First-principles data

BaPd2PSb (space group P4mm), on the lattice of BaPd2PAs by PBEsol → density of electronic states g(E) within roughly 0.2 eV on either side of the Fermi level 0.388 states/eV per atom
HfWAlC (space group P-6m2) by PET-OMat-S (machine-learned potential) → lowest Γ-point phonon frequency excluding acoustic modes (imaginary reported as negative) 57.18 cm-1
CoCuAl6 (space group P-6m2), at 2.5 GPa by LAK → average volume per atom 14 Å^3/atom
Cd3MgSn2O8 (space group Pm) by PBEsol → lattice parameter a 5.490 Å, b-axis lattice constant 3.172 Å, c-axis length 9.858 Å, ρ_calc 7.033 g/cm3, average distance from each atom to its closest neighbor 2.118 Å, β angle of the conventional unit cell 90.08 deg
LaYAl2O6 (space group Imm2) by SevenNet-0 (machine-learned potential) → enthalpy of formation -3.3 eV/atom
ordered AlSb0.25P0.75 (space group P-43m) by r²SCAN → calculated VBM–CBM gap 0.9 eV
InTe (space group C2/m) by HSE06@PBE (remark: doubtful: the step to a band edge, which was taken from another method's bands, may not hold here) → calculated direct gap Eg,dir 0.620 eV [expt.: InTe (tetragonal TlSe-type, I4/mcm): band gap 0.4 eV (77 K, scanning tunnelling spectroscopy)]
In5Ga3Se5S3 (space group Pm), +2% biaxial strain in the (001) plane by HSE06@PBE → calculated direct gap Eg,dir 0.979 eV
ordered Ta0.5Nb0.5Ru3 (space group P4/mmm), -0.75% uniaxial strain along [100] by SCAN → density of electronic states g(E) within roughly 0.2 eV on either side of the Fermi level 1.111 states/eV per atom
wurtzite MgO (space group P63mc), +3% biaxial strain in the (11-20) plane, other dimensions held by r²SCAN → mh* (harmonic average over directions) 1.087 m_0
MnC2O6 (space group P21/c) by r2SCAN+D3(BJ) → min. O–1NN distance 1.267 Å, maximum distance from O to its first-shell neighbors 1.299 Å
TiSi (space group Cmmm), -2.4% uniaxial strain along [001] by PBEsol → maximum distance from Si to its first-shell neighbors 2.788 Å, average strain perpendicular to the loading direction 0.975 %
Ca2ZrTiO6 (space group P4/mmm) by PBEsol (remark: doubtful) → me* 0.65 m_0
ordered In0.5Ga0.5S, 2D sheet by LDA → me* 0.21 m_0
MnRuP2 (space group P21/m), -3% biaxial strain in the (100) plane by PBEsol → calculated VBM–CBM gap 0.0 eV
WMoSe4 (space group P-3m1), +3% biaxial strain in the (0001) plane by HSE06@PBE → calculated direct gap Eg,dir 1.603 eV [expt.: unstrained WMoSe4 (alloy, P63/mmc): smallest direct gap 1.6 eV (80 K, reflectance)]
VNbO4 (space group Cmmm), at 10 GPa by MACE-MPA-0 (machine-learned potential) → average volume per atom 11 Å^3/atom
TaSbO5 (space group P2/m) by PBEsol → transverse sound velocity vt of the polycrystalline aggregate 3.231 km s⁻¹, Debye temperature from elastic constants 449.1 K
Pt2Ir2SiGe3 (space group Pm) by PBEsol → average volume per atom 15 Å^3/atom
AgPtCrF6 (space group P31c) by r²SCAN → magnetic moment 0.0 μ_B/atom
wurtzite GaP (space group P63mc), +3% biaxial strain in the (0001) plane by HSE06@PBE → calculated VBM–CBM gap 1.4 eV [expt.: GaP (P63mc): band gap 2.19 eV (nanostructure, film, 10 K, photoluminescence excitation)]
In3PAs2 (space group P3m1) by SevenNet-l3i5 (machine-learned potential) → average volume per atom 29 Å^3/atom
Ti4CoAl7 (space group Imm2) by PBE+rVV10L → density of electronic states g(E) within roughly 0.4 eV on either side of the Fermi level 0.627 states/eV per atom
Sr2ZrTiO6 (space group Amm2) by rigid-ion Morse (force field) (remark: doubtful) → bulk modulus 175 GPa